DFT results

Compound & Space group & System & Theory & Result & measured \\
\hline
SiGeO$_4$-STF at T = 365 K and P = 6 bar & - & 5% Cl$_2$ in N$_2$, desorption at 0.02 bar & PBE-D4 & working capacity 0.527 mmol/g & - \\
lithium hexafluorobismuthate (LiBiF$_6$) & R$\bar{3}$, no. 148 & - & r2SCAN+rVV10 & volume 13 Å³ per atom & volume = 13.55 Å³/atom (diffraction) \\
LiHg$_2$InTe$_4$ & I$\bar{4}$2m, no. 121 & - & r2SCAN+rVV10 & net magnetic moment 0.0 μB per atom & - \\
SiC: 4H-SiC with 3 C added, in charge state +1, structure 84727d & - & - & PBEsol & energy from the start -0.86 eV & - \\
SiHMeCl(NHMe), 150 °C & - & - & B3LYP-D3(BJ) energies with OrbMol vibrations in transition-state theory & log10 of the selectivity for oxide -0.38 & - \\
Zn$_2$CO$_4$ & Pnma, no. 62 & - & DFT (r2SCAN) & formation energy -1.4 eV per atom & - \\
BaPb(010) surface & Cmcm, no. 63 & - & DFT (PBE) & work function 2.1 eV & - \\
CsW$_2$P$_2$ & I4/mmm, no. 139 & - & DFT (PBE) & volume 23 Å³ per atom & - \\